GW (G0W0 from r2SCAN) gives BaTiO3 (barium titanium oxide) (C2221, No. 20) a computed widest band gap in the vicinity of the Fermi level of 3.771 eV and a computed E_LUMO − E_HOMO of 3.771 eV. In the lab, BaTiO3 (P4mm) shows a band gap of 3.3 eV (n-type).

r2SCAN gives Na substituting for Y in YVO4 (I41/amd) (1 in 6) a computed widest band gap in the vicinity of the Fermi level of 3.186 eV and a computed E_LUMO − E_HOMO of 0.000 eV. In experiments on undoped YVO4 (I41/amd), the optical gap is 4.0 eV (absorption edge, approximate).

LDA gives a titanium substitutional on hafnium in HfFe4Ge6 (I-42m, No. 121) (1 in 4) a computed widest band gap in the vicinity of the Fermi level of 0.280 eV and a computed E_LUMO − E_HOMO of 0.280 eV.

HSE06 gives a tin substitutional on gallium (site 2 of 2) in In2Ga3AlAs6 (P-4m2, No. 115) (1 in 6) a computed widest band gap in the vicinity of the Fermi level of 0.650 eV and a computed E_LUMO − E_HOMO of 0.000 eV.

r2SCAN predicts that a manganese substitutional on tellurium in TeO3 (tellurium(VI) oxide) (R-3c, No. 167) (25% Mn) has a computed widest band gap in the vicinity of the Fermi level of 1.167 eV and a computed E_LUMO − E_HOMO of 0.000 eV. In experiments on undoped TeO3 (R-3c), the band gap is 3.1 eV (reanalysis of a published diffuse reflectance spectrum).

HISS gives AuGaSe2 (P42/m) a computed widest band gap in the vicinity of the Fermi level of 3.794 eV and a computed E_LUMO − E_HOMO of 3.794 eV.

HSE06 gives KCrS2 (potassium chromium disulfide) (R3m, No. 160) a computed widest band gap in the vicinity of the Fermi level of 2.435 eV, a computed E_LUMO − E_HOMO of 2.435 eV and a maximum local spin moment of 3.098 μ_B. In experiments on KCrS2 (R-3m), the ordered moment is 3.04 μB (powder, for Cr, neutron diffraction).

r2SCAN+D3(BJ) predicts that a neutral native tellurium interstitial in Sr4Te3 (R-3m, No. 166) (28-atom cell) has a computed widest band gap in the vicinity of the Fermi level of 0.981 eV and a computed E_LUMO − E_HOMO of 0.000 eV.

r2SCAN+rVV10 predicts that a gold substitutional on tin in rutile tin(IV) oxide (1 in 8) (remark: doubtful) has a computed widest band gap in the vicinity of the Fermi level of 0.622 eV. In experiments on undoped SnO2 (tetragonal, P42/mnm), the band gap is 3.6 eV.

r2SCANh gives Na3Ag3Mn3Te5S (P3) (far pair) (remark: not the ground state) a computed widest band gap in the vicinity of the Fermi level of 1.196 eV, a computed E_LUMO − E_HOMO of 1.196 eV, a total spin moment ms of the cell of 30 μ_B and a maximum local spin moment of 4.553 μ_B.

r2SCAN+rVV10 gives Ag substituting for Sb in rhombohedral Sb2Te3 (R-3m) (1 in 14) a computed widest band gap in the vicinity of the Fermi level of 0.495 eV and a computed E_LUMO − E_HOMO of 0.000 eV. Measurements on undoped Sb2Te3 (tetradymite, R-3m) find a band gap of 0.3 eV (298 K).

HSE06 gives Sr4As2Te (I41/amd, No. 141) a computed widest band gap in the vicinity of the Fermi level of 1.868 eV and a computed E_LUMO − E_HOMO of 1.868 eV.